Calculated properties

According to DFT-r2SCAN, Pd5Y2Ge2 in P4/mmm has a shear modulus of 47.6 GPa, a Young's modulus of 127 GPa, a Poisson ratio of 0.34, a density of 8.92 g/cm³, a hydrostatic bulk modulus of 130 GPa and a universal anisotropy index of 0.33.
At the DFT-r2SCAN level, β-V2Zn2O7 shows a field gradient Vzz (Zn) of 6.07 ×10²¹ V/m², a field gradient's asymmetry (Zn) of 0.02, a quadrupole coupling size (Zn) of 17.9 MHz, a highest NQR line (Zn) of 5.37 MHz, a field gradient Vzz (V) of 7.09 ×10²¹ V/m² and a field gradient's asymmetry (V) of 0.17.
At the DFT-r2SCAN level, Ga3FeV12 in Pmmm shows a nearest neighbours (V–V) of 2.20 Å, a nearest neighbours (V–Fe) of 2.58 Å and a nearest neighbours (V–Ga) of 2.63 Å.
According to DFT-r2SCAN, PdSrBa3 in Pm-3m has a formation energy of -0.26 eV/atom.
According to DFT-r2SCAN, InAu3Ca4 in Pmmm has an interband ε2 (0.5 eV) of 119, an interband ε2 (0.75 eV) of 53, an interband ε2 (1 eV) of 20, an interband ε2 (1.25 eV) of 11, an interband ε2 (1.5 eV) of 7.2 and an interband ε2 (2 eV) of 4.0.
At the r2SCAN+U level, FeSiP3O11 in R-3c shows an electrons per atom (filled shells, Fe 3d) of 5.5, a band centre from the valence band top (filled shells, Fe 3d) of -5.51 eV, an electrons per atom (filled shells, Si 3p) of 0.9, a band centre from the valence band top (filled shells, Si 3p) of -6.15 eV, an electrons per atom (filled shells, P 3p) of 1.1 and a band centre from the valence band top (filled shells, P 3p) of -5.52 eV.
According to DFT-r2SCAN, Ru2Ta2Y in I4/mmm has a colour CIELAB (L*) of 74, a colour CIELAB (a*) of 1, a colour CIELAB (b*) of 0.00 and a colour CIELAB (C*) of 1.
At the DFT-r2SCAN level, Al7Au4Sr3 in C2/m shows a states at Fermi level with spin-orbit coupling of 0.37 per eV per atom.
At the r2SCAN+U level, WFeBa2O6 in Immm shows an electrons per atom (filled shells, Ba 5p) of 5.9, a band centre from the valence band top (filled shells, Ba 5p) of -12.07 eV, an electrons per atom (filled shells, Fe 3d) of 6.1, a band centre from the valence band top (filled shells, Fe 3d) of -3.67 eV, an electrons per atom (filled shells, W 5d) of 3.0 and a band centre from the valence band top (filled shells, W 5d) of -5.61 eV.
According to r2SCAN+rVV10, Y3LaSr3Te8 in R-3m has a volume of 34.4 Å³/atom.
According to DFT-r2SCAN, YNiIn4 in Cmcm has an electrons per atom (filled shells, In 5p) of 2.1 and a band centre from the Fermi level (filled shells, In 5p) of -3.49 eV.
At the r2SCAN shifted to the HSE06 gap level, β-TaON in P21/c shows a refractive index at long wavelengths of 2.68, an electronic permittivity of 7.16, a refractive index at 589 nm of 2.81, a birefringence at long wavelengths of 0.194, a birefringence at 589 nm of 0.240 and a Abbe number of 17.
According to DFT-r2SCAN, AlHfY2N in P4/mmm has a plasma frequency of 3.99 eV, a rms Fermi velocity of 4.22 ×10⁵ m/s, a resistivity times mean free path of 13.6 ×10⁻¹⁶ Ω m², a lowest plasma frequency of 3.63 eV, a highest plasma frequency of 4.16 eV and a resistivity times mean free path along best axis of 12.8 ×10⁻¹⁶ Ω m².
At the DFT-HSE06 level, Ba2AsSe4 in P21/m shows a calculated band gap of 0.00 eV.
At the r2SCAN+rVV10 level, C18H24CdN10O6 in P-1 shows an elastic constant (C24) of -1.8 GPa, an elastic constant (C25) of -0.2 GPa, an elastic constant (C26) of 3.1 GPa, an elastic constant (C34) of -0.6 GPa, an elastic constant (C35) of 2.8 GPa and an elastic constant (C36) of 4.5 GPa.
According to DFT-r2SCAN, In3Mg2La2 in Cmcm has a mean Bader basin volume (La) of 27.0 Å³, a mean Bader basin volume (Mg) of 8.9 Å³ and a mean Bader basin volume (In) of 41.6 Å³.
According to DFT-r2SCAN, Bi3CuTi5 in P63/mcm has an absorption of a small sphere in water (400 to 700 nm) of 15 μm²/μm³ and an absorption of a small sphere in water (700 to 1350 nm) of 5.4 μm²/μm³.
According to r2SCAN+rVV10, C6H14Bi2I8N2O4S2 in P21 has an electrons per atom (filled shells, S 3p) of 3.9, a band centre from the valence band top (filled shells, S 3p) of -2.79 eV, an electrons per atom (filled shells, I 5p) of 5.4 and a band centre from the valence band top (filled shells, I 5p) of -1.22 eV.
At the DFT-r2SCAN level, PtCo4Sc5 in P4/mmm shows a wavelength (dip in reflectance) of 700 nm and a reflectance (dip in reflectance) of 43 %.
At the DFT-r2SCAN level, irarsite (IrAsS) in P213 shows a bulk over shear modulus of 1.48, a longitudinal sound speed of 5.85 km/s, a transverse sound speed of 3.48 km/s, a mean sound speed of 3.86 km/s, a Debye temperature of 452 K and a minimum lattice thermal conductivity of 1.1 W/(m K).
At the r2SCAN+SOC level, RhPSe in P21/c shows a valence spin splitting of 0.00 meV, a valence spin splitting coefficient α of 0.00 eV Å, a conduction spin splitting of 0.00 meV and a conduction spin splitting coefficient α of 0.00 eV Å.
According to DFT-r2SCAN, ScB9N in R-3m has an absorption of a small sphere in water (400 to 700 nm) of 7.6 μm²/μm³ and an absorption of a small sphere in water (700 to 1350 nm) of 9.4 μm²/μm³.
At the DFT-r2SCAN level, SnCuY2 in Amm2 shows a shear modulus of 41.8 GPa, a Young's modulus of 105 GPa, a Poisson ratio of 0.25, a density of 5.96 g/cm³, a hydrostatic bulk modulus of 70.1 GPa and a universal anisotropy index of 0.45.
At the DFT-r2SCAN level, CuCoHf2 in P4/mmm shows an elastic constant (C11) of 209 GPa, an elastic constant (C12) of 97.9 GPa, an elastic constant (C13) of 113 GPa, an elastic constant (C33) of 214 GPa, an elastic constant (C44) of 72.7 GPa and an elastic constant (C66) of 75.6 GPa.
According to DFT-r2SCAN, Ti5Na4O12 in C2/m has a mean Bader charge (Na) of 0.88 e, a mean Bader charge (Ti) of 2.30 e and a mean Bader charge (O) of -1.25 e.
According to DFT-r2SCAN, Au3Sr2 in Cmcm has a volume of 27.4 Å³/atom.
According to r2SCAN+rVV10, Re6Cs4S13 in C2/c has a volume of 24.9 Å³/atom. Experiment gives it a volume of 25.29 Å³/atom (diffraction).
According to DFT-r2SCAN, Al4AgSr in Cmcm has a mean Bader basin volume (Sr) of 18.2 Å³, a mean Bader basin volume (Ag) of 29.4 Å³ and a mean Bader basin volume (Al) of 18.8 Å³.
At the DFT-r2SCAN level, NbLi6CsO6 in R-3m shows a volume of 10.5 Å³/atom.
At the DFT-r2SCAN level, LaPtAl6 in P4/mmm shows an elastic constant (C11) of 184 GPa, an elastic constant (C12) of 36.9 GPa, an elastic constant (C13) of 65.2 GPa, an elastic constant (C33) of 161 GPa, an elastic constant (C44) of 61.4 GPa and an elastic constant (C66) of 46.3 GPa.
At the DFT-HSE06 level, NiMnO2H2Cl2 in P3m1 shows a calculated band gap of 3.63 eV.
According to r2SCAN+rVV10, RbAs4O6At in P6/mmm has a mean electron effective mass of 0.42 m_e.